First-principles data

According to SevenNet-l3i5 (machine-learned potential), HfV₂Nb₂N₅ [No. 107] has a min. optical phonon freq. at Γ (imag. as negative) of 62.01 cm^-1. According to rigid-ion Morse (force field), ordered BaZr₀.₅Ti₀.₅O₃ [No. 99] ((110) in-plane biaxial strain of -1.5%) has an E_strain of 6.734 meV per atom and a mean biaxial stress (tension positive) of -5.325 GPa. According to PBE, MnFe₂Ni [No. 156] (remark: doubtful) has a free-carrier plasma energy in the c direction of 4.038 eV, an orientation-averaged ρλ product of 5.874 10⁻¹⁶ Ω m², a (ρλ)_ab of 5.104 10⁻¹⁶ Ω m² and a c-axis resistivity–mean free path product of 8.412 10⁻¹⁶ Ω m². According to rev-vdW-DF2, TaMo₃Te₈ [No. 187] has a volume per atom of 26 Å³/atom. According to PBE, AuInSTe [No. 24] (remark: doubtful: it includes the strain energy of another functional's geometry) has a formation energy from the elements of -0.2 eV/atom. At the PBEsol level, ordered Ta₀.₅Nb₀.₅WO₄ [No. 35] ((010) in-plane biaxial strain of -1%) shows a volume per atom of 11 Å³/atom. According to PBEsol, MnO [No. 166] (+1% strain applied along the [112̄0] axis) has a net spin moment of 0.0 Bohr magnetons per atom. At the r2SCAN level, RuCuAl12 [Amm2] shows a volume per atom of 16 Å³/atom. At the HSE06@PBE level, K₂S₂O₄ClF [No. 6] (-1% strain applied along the [100] axis) shows a calculated band-gap energy of 2.7 eV. At the MACE-MPA-0+D3(BJ) (machine-learned potential) level, cubic PbZrO₃ [No. 221] shows an energy difference ΔE with respect to the Amm2 phase of 44.69 meV per atom. According to SevenNet-l3i5 (machine-learned potential), LiBiO₂ [No. 194] has a compression modulus of 83 GPa. According to HSEsol, Cs4PbCl6 [R-3c] (-2.4% biaxial strain in the (11-20) plane) has a calculated band-gap energy of 5.1 eV. When unstrained Cs4PbCl6 (R-3c) is measured, the optical gap is 4.32 eV (polycrystal, optical absorption). According to r2SCAN, a freestanding sheet of ordered WS₁.₅Se₀.₅ (uniaxial strain of -0.5% in the sheet plane, transverse to the shortest primitive vector) has a calculated band-gap energy of 2.0 eV. At the rSCAN level, layered hexagonal AlN [P63/mmc] shows a volume per atom of 10 Å³/atom. In the lab, AlN (P63mc) shows a volume of 10.43 Å³/atom (diffraction). At the PW91 level, TaCdSe2 [P-6m2] shows a calculated band-gap energy of 0.0 eV. At the r2SCAN level, MnFe₃Ni₁₂ [No. 123] (remark: doubtful: it includes the strain energy of another functional's geometry) shows a formation energy from the elements of -0.2 eV/atom. At the PBE+U level, Li6SbFe5O12 [C2] shows an a-axis length of 5.285 Å, a b-axis length of 9.275 Å, a c of 10.48 Å and a conventional-cell β of 99.90 deg. At the PBE+D3(BJ) level, Tl2SbBi [P4mm] (on the lattice of In2SbBi) shows an average nearest-neighbor distance ⟨dNN⟩ of 3.421 Å and a Tl-site bond length averaged over the 12 nearest neighbours of 3.429 Å. At the PBE+D3(BJ) level, Se [No. 152] (+1% strain applied along the [0001] axis) shows a calculated band-gap energy of 0.3 eV. In the lab, unstrained Se (P3121) shows a band gap of 1.8 eV (298 K). According to PET-MAD-S 1.6 (machine-learned potential), L11 CuPt [R-3m] has a volume per atom of 14 Å³/atom. According to LAK, YSc₂AlN₄ [No. 139] (+2% strain applied along the [100] axis) has an orientationally averaged effective hole mass (harmonic average) of 0.413 m_e. According to PBE, MnFe₂ [No. 164] (-4.5% biaxial strain parallel to (0001), zero out-of-plane strain) has a min. optical phonon freq. at Γ (imag. as negative) of 173.3 cm^-1. According to PBE, TaWC2 [R-3m] has a density of electronic states g(E) within roughly 0.2 eV on either side of the Fermi level of 0.388 states/eV per atom and a Fermi velocity averaged over the Fermi surface of 7.251 10⁵ m/s. At the r2SCAN level, Sn2Si4C5Ge [P3m1] (+2% biaxial strain in the (0001) plane, other dimensions held) shows a calculated band-gap energy of 0.0 eV. According to PBEsol, Nb₂Cd₃Bi₄ [No. 215] has a volume per atom of 31 Å³/atom. At the PBE level, FeCo₂Sn₃ [No. 65] (+0.5% strain applied along the [100] axis) shows a net spin moment of 0.3 Bohr magnetons per atom. According to MACE-MPA-0+D3(BJ) (machine-learned potential), Ba₂SrTi₃O₉ [No. 8] has a volume per atom of 13 Å³/atom. According to PBEsol, K6CSe [P-6m2] (at 12 GPa) has a volume per atom of 22 Å³/atom. At the LDA level, simple cubic Ge [No. 221] shows a density of electronic states g(E) within roughly 0.2 eV on either side of the Fermi level of 0.447 states/eV per atom, a Fermi velocity averaged over the Fermi surface of 14.61 10⁵ m/s, a G_Hill of 28.27 GPa, a Young's modulus (Voigt–Reuss–Hill average) of 75.96 GPa, a C11 of 170.8 GPa and a C12 of 36.04 GPa. Experiment gives Ge (Fd-3m) a shear modulus of 54.8 GPa and a Young's modulus of 130 GPa. At the PBEsol level, Ge₄SiC₃ [No. 156] shows a density of electronic states g(E) within roughly 0.2 eV on either side of the Fermi level of 0.173 states/eV per atom. At the MACE-MPA-0 (machine-learned potential) level, Ba₂TiNbO₆ [No. 123] shows a volume per atom of 14 Å³/atom. According to PET-OMat-S (machine-learned potential), ordered ZnS₀.₅Se₀.₅ [No. 156] (+3% strain applied along the [112̄0] axis) has an E_strain of 4.803 meV per atom and a uniaxial tensile stress (negative in compression) of 2.295 GPa.